Computed values

Compound  Symmetry  System  Functional  Remark  Result  experiment
L12 Ni3Ge  -  +0.8% uniaxial strain parallel to [111]  GGA-PBEsol  doubtful  basal-plane ρ_e-ph at 300 K 37.05 uOhm cm; phonon-induced electrical resistivity in the c direction at 300 K 38.12 uOhm cm; dimensionless electron–phonon coupling λ_el-ph 0.103; mean free path of electrons at 300 K 12.11 nm  -
ZrTiC2  P4/mmm  1:1 superlattice  GGA-PBEsol  -  basal-plane ρ_e-ph at 300 K 20.91 uOhm cm; phonon-induced electrical resistivity in the c direction at 300 K 20.58 uOhm cm; dimensionless electron–phonon coupling λ_el-ph 0.239; mean free path of electrons at 300 K 14.39 nm  -
rock-salt LaS  -  +2% (001) biaxial strain, out-of-plane dimension fixed  r²SCAN  -  basal-plane ρ_e-ph at 300 K 23.30 uOhm cm; phonon-induced electrical resistivity in the c direction at 300 K 20.25 uOhm cm; dimensionless electron–phonon coupling λ_el-ph 0.492; mean free path of electrons at 300 K 5.483 nm  unstrained LaS (Fm-3m): resistivity 25 μΩ cm (295 K); unstrained LaS (NaCl type, Fm-3m): resistivity 30 μΩ cm
TaW2N3  P-6m2  -  r²SCAN  doubtful  basal-plane ρ_e-ph at 300 K 55.90 uOhm cm; phonon-induced electrical resistivity in the c direction at 300 K 80.73 uOhm cm; dimensionless electron–phonon coupling λ_el-ph 1.945; mean free path of electrons at 300 K 1.596 nm  -
α-Hf  -  -  GGA-PBEsol  -  basal-plane ρ_e-ph at 300 K 30.66 uOhm cm; phonon-induced electrical resistivity in the c direction at 300 K 27.98 uOhm cm; dimensionless electron–phonon coupling λ_el-ph 0.412; mean free path of electrons at 300 K 5.074 nm  resistivity 32 μΩ cm (hexagonal, single crystal, in the basal plane, 273 K), resistivity 32.7 μΩ cm (hexagonal, single crystal, along c, 273 K), electron–phonon coupling constant 0.34 (by McMillan's formula)
Ti2AlN  P63/mmc  -  r²SCAN  -  basal-plane ρ_e-ph at 300 K 16.16 uOhm cm; phonon-induced electrical resistivity in the c direction at 300 K 24.27 uOhm cm; dimensionless electron–phonon coupling λ_el-ph 0.282; mean free path of electrons at 300 K 8.197 nm  resistivity 25 μΩ cm (300 K, residual resistivity ratio 8.6), resistivity 25 μΩ cm (MAX phase, 300 K, residual resistivity ratio 8.5)
kotulskite (PdTe)  P6_3/mmc  -1.5% biaxial strain parallel to (0001)  GGA-PBEsol  -  basal-plane ρ_e-ph at 300 K 27.60 uOhm cm; phonon-induced electrical resistivity in the c direction at 300 K 17.10 uOhm cm; dimensionless electron–phonon coupling λ_el-ph 0.641; mean free path of electrons at 300 K 5.522 nm  unstrained PdTe (NiAs-type hexagonal, P63/mmc): resistivity 61.7 μΩ cm (single crystal, 300 K, four-probe resistivity); unstrained PdTe (P63/mmc): electron–phonon coupling constant 0.7 (polycrystal, by McMillan's formula, McMillan formula from Tc and a Debye temperature of 200 K)
Li  Im-3m  -0.8% biaxial strain in the (001) plane  r²SCAN  -  basal-plane ρ_e-ph at 300 K 10.02 uOhm cm; phonon-induced electrical resistivity in the c direction at 300 K 9.601 uOhm cm; dimensionless electron–phonon coupling λ_el-ph 0.432; mean free path of electrons at 300 K 12.88 nm  unstrained Li (bcc, Im-3m): resistivity 8.5 μΩ cm (273 K, limit for highest purity, annealed), resistivity 9.26 μΩ cm; unstrained Li (phase not stated): electron–phonon coupling constant 0.41 (empirical, from tunnelling, Tc and specific heat)
Pt2Cu  P-3m1  on the lattice of Al2Cu  r²SCAN  -  basal-plane ρ_e-ph at 300 K 9.709 uOhm cm; phonon-induced electrical resistivity in the c direction at 300 K 8.880 uOhm cm; dimensionless electron–phonon coupling λ_el-ph 0.356; mean free path of electrons at 300 K 7.797 nm  -
D022 TaAl3  I4/mmm  -  GGA-PBEsol  doubtful  basal-plane ρ_e-ph at 300 K 24.33 uOhm cm; phonon-induced electrical resistivity in the c direction at 300 K 22.43 uOhm cm; dimensionless electron–phonon coupling λ_el-ph 0.120; mean free path of electrons at 300 K 30.03 nm  resistivity 141.9 μΩ cm
rutile OsO2  -  at 5 GPa  GGA-PBEsol  -  basal-plane ρ_e-ph at 300 K 27.05 uOhm cm; phonon-induced electrical resistivity in the c direction at 300 K 31.55 uOhm cm; dimensionless electron–phonon coupling λ_el-ph 0.488; mean free path of electrons at 300 K 7.022 nm  OsO2 (P42/mnm) at ambient pressure: resistivity 60 μΩ cm (single crystal, 300 K, approximate), resistivity 60 μΩ cm (single crystal, 300 K, approximate value)
Nb2InC  P63/mmc  on the lattice of Nb2AlC  GGA-PBEsol  -  basal-plane ρ_e-ph at 300 K 13.83 uOhm cm; phonon-induced electrical resistivity in the c direction at 300 K 29.14 uOhm cm; dimensionless electron–phonon coupling λ_el-ph 0.300; mean free path of electrons at 300 K 8.800 nm  -
fluorite-type AuIn2  -  +0.8% biaxial strain parallel to (001)  r²SCAN  -  basal-plane ρ_e-ph at 300 K 7.964 uOhm cm; phonon-induced electrical resistivity in the c direction at 300 K 8.286 uOhm cm; dimensionless electron–phonon coupling λ_el-ph 0.419; mean free path of electrons at 300 K 14.77 nm  unstrained AuIn2 (Fm-3m): resistivity 6.3 μΩ cm (273 K), resistivity 8 μΩ cm (295 K, quoted from Jan et al.)
fluorite-type CoSi2  -  under uniaxial strain of -3% in the [001] direction, other dimensions fixed  r²SCAN  -  basal-plane ρ_e-ph at 300 K 8.027 uOhm cm; phonon-induced electrical resistivity in the c direction at 300 K 8.569 uOhm cm; dimensionless electron–phonon coupling λ_el-ph 0.371; mean free path of electrons at 300 K 11.89 nm  unstrained CoSi2 (Fm-3m): resistivity 15 μΩ cm (single crystal, 298 K, high residual resistivity from defects); unstrained CoSi2 (fluorite, Fm-3m): resistivity 15 μΩ cm (298 K, approximate)
Os  P63/mmc  at 4.5 GPa  r²SCAN  -  basal-plane ρ_e-ph at 300 K 8.113 uOhm cm; phonon-induced electrical resistivity in the c direction at 300 K 5.399 uOhm cm; dimensionless electron–phonon coupling λ_el-ph 0.425; mean free path of electrons at 300 K 8.669 nm  Os (P63/mmc) at ambient pressure: electron–phonon coupling constant 0.4; Os (hcp, P63/mmc) at ambient pressure: resistivity 9.5 μΩ cm (273 K); Os (hexagonal close packed, P63/mmc) at ambient pressure: resistivity 9.5 μΩ cm (293 K)
NiSi2  Fm-3m  -1.5% uniaxial strain along [001]  GGA-PBEsol  -  basal-plane ρ_e-ph at 300 K 10.87 uOhm cm; phonon-induced electrical resistivity in the c direction at 300 K 11.56 uOhm cm; dimensionless electron–phonon coupling λ_el-ph 0.270; mean free path of electrons at 300 K 13.38 nm  unstrained NiSi2 (Fm-3m): resistivity 50 μΩ cm (295 K), resistivity 50 μΩ cm (approximate value, silicide formed at 750 C)
Cu  Fm-3m  +2% uniaxial strain along [111]  r²SCAN  -  basal-plane ρ_e-ph at 300 K 1.731 uOhm cm; phonon-induced electrical resistivity in the c direction at 300 K 1.804 uOhm cm; dimensionless electron–phonon coupling λ_el-ph 0.128; mean free path of electrons at 300 K 38.98 nm  unstrained Cu (Fm-3m): resistivity 1.68 μΩ cm (bulk), resistivity 1.72 μΩ cm (bulk), electron–phonon coupling constant 0.13 (tunnelling)
CoTe  P6_3/mmc  -  r²SCAN  -  basal-plane ρ_e-ph at 300 K 20.84 uOhm cm; phonon-induced electrical resistivity in the c direction at 300 K 20.11 uOhm cm; dimensionless electron–phonon coupling λ_el-ph 0.365; mean free path of electrons at 300 K 6.256 nm  -
VNbC  P3m1  on the lattice of TaNbC  GGA-PBEsol  -  basal-plane ρ_e-ph at 300 K 55.10 uOhm cm; phonon-induced electrical resistivity in the c direction at 300 K 49.00 uOhm cm; dimensionless electron–phonon coupling λ_el-ph 0.266; mean free path of electrons at 300 K 5.582 nm  -
W2Mo  P-3m1  -  GGA-PBEsol  -  basal-plane ρ_e-ph at 300 K 5.373 uOhm cm; phonon-induced electrical resistivity in the c direction at 300 K 5.224 uOhm cm; dimensionless electron–phonon coupling λ_el-ph 0.324; mean free path of electrons at 300 K 15.38 nm  -
TaMo2  I4/mmm  -  r²SCAN  -  basal-plane ρ_e-ph at 300 K 3.896 uOhm cm; phonon-induced electrical resistivity in the c direction at 300 K 4.744 uOhm cm; dimensionless electron–phonon coupling λ_el-ph 0.189; mean free path of electrons at 300 K 23.67 nm  -
CdI2-type PdTe2  -  -  GGA-PBEsol  -  basal-plane ρ_e-ph at 300 K 16.76 uOhm cm; phonon-induced electrical resistivity in the c direction at 300 K 20.56 uOhm cm; dimensionless electron–phonon coupling λ_el-ph 0.534; mean free path of electrons at 300 K 8.124 nm  resistivity 24 μΩ cm (hexagonal layered P-3m1, single crystal, in the basal plane, 300 K, four-probe electrical resistivity), resistivity 60 μΩ cm (CdI2 type, ceramic, 300 K, electrical resistivity), electron–phonon coupling constant 0.572 (by McMillan's formula, McMillan equation)
AgAl4  I4/m  -  GGA-PBEsol  -  basal-plane ρ_e-ph at 300 K 6.824 uOhm cm; phonon-induced electrical resistivity in the c direction at 300 K 5.664 uOhm cm; dimensionless electron–phonon coupling λ_el-ph 0.516; mean free path of electrons at 300 K 12.28 nm  -
tetragonal SnP  -  -  GGA-PBEsol  -  basal-plane ρ_e-ph at 300 K 5.612 uOhm cm; phonon-induced electrical resistivity in the c direction at 300 K 28.58 uOhm cm; dimensionless electron–phonon coupling λ_el-ph 0.357; mean free path of electrons at 300 K 15.95 nm  -
hcp Mg  -  -  r²SCAN  -  basal-plane ρ_e-ph at 300 K 4.468 uOhm cm; phonon-induced electrical resistivity in the c direction at 300 K 3.689 uOhm cm; dimensionless electron–phonon coupling λ_el-ph 0.232; mean free path of electrons at 300 K 26.94 nm  resistivity 4.5 μΩ cm (hcp, in the basal plane, 293 K), resistivity 3.85 μΩ cm (hcp, single crystal, along c, 293 K), electron–phonon coupling constant 0.35 (empirical, from tunnelling, Tc and specific heat)
CsCl-type MgLa  -  under uniaxial strain of +2% in the [001] direction, other dimensions fixed  r²SCAN  -  basal-plane ρ_e-ph at 300 K 65.79 uOhm cm; phonon-induced electrical resistivity in the c direction at 300 K 61.83 uOhm cm; dimensionless electron–phonon coupling λ_el-ph 0.645; mean free path of electrons at 300 K 2.805 nm  -
Ti2CGe MAX phase  P6_3/mmc  +3% (0001) biaxial strain, out-of-plane dimension fixed  GGA-PBEsol  -  basal-plane ρ_e-ph at 300 K 17.84 uOhm cm; phonon-induced electrical resistivity in the c direction at 300 K 28.16 uOhm cm; dimensionless electron–phonon coupling λ_el-ph 0.373; mean free path of electrons at 300 K 6.943 nm  unstrained Ti2CGe (211 MAX phase, P63/mmc): resistivity 30 μΩ cm (300 K)
Pt  Fm-3m  +2.4% biaxial strain in the (001) plane  GGA-PBEsol  -  basal-plane ρ_e-ph at 300 K 9.314 uOhm cm; phonon-induced electrical resistivity in the c direction at 300 K 9.695 uOhm cm; dimensionless electron–phonon coupling λ_el-ph 0.641; mean free path of electrons at 300 K 5.196 nm  unstrained Pt (Fm-3m): resistivity 10 μΩ cm (293 K, wire), electron–phonon coupling constant 0.6 (empirical, from tunnelling, Tc and specific heat); unstrained Pt (fcc, Fm-3m): resistivity 9.81 μΩ cm (273 K)
NiAs-type VP  P63/mmc  -  r²SCAN  -  basal-plane ρ_e-ph at 300 K 35.85 uOhm cm; phonon-induced electrical resistivity in the c direction at 300 K 21.51 uOhm cm; dimensionless electron–phonon coupling λ_el-ph 0.276; mean free path of electrons at 300 K 5.442 nm  -
VNbCN  P3m1  -  r²SCAN  -  basal-plane ρ_e-ph at 300 K 27.89 uOhm cm; phonon-induced electrical resistivity in the c direction at 300 K 31.93 uOhm cm; dimensionless electron–phonon coupling λ_el-ph 0.598; mean free path of electrons at 300 K 3.938 nm  -
NiAs-type ZrTe  P6_3/mmc  -  GGA-PBEsol  -  basal-plane ρ_e-ph at 300 K 31.25 uOhm cm; phonon-induced electrical resistivity in the c direction at 300 K 27.59 uOhm cm; dimensionless electron–phonon coupling λ_el-ph 0.198; mean free path of electrons at 300 K 12.47 nm  -
AlB2-type TaB2  P6/mmm  -  GGA-PBEsol  doubtful  basal-plane ρ_e-ph at 300 K 9.542 uOhm cm; phonon-induced electrical resistivity in the c direction at 300 K 9.371 uOhm cm; dimensionless electron–phonon coupling λ_el-ph 0.869  resistivity 14 μΩ cm (298 K, probably sintered sample), resistivity 37.4 μΩ cm (298 K, probably sintered sample)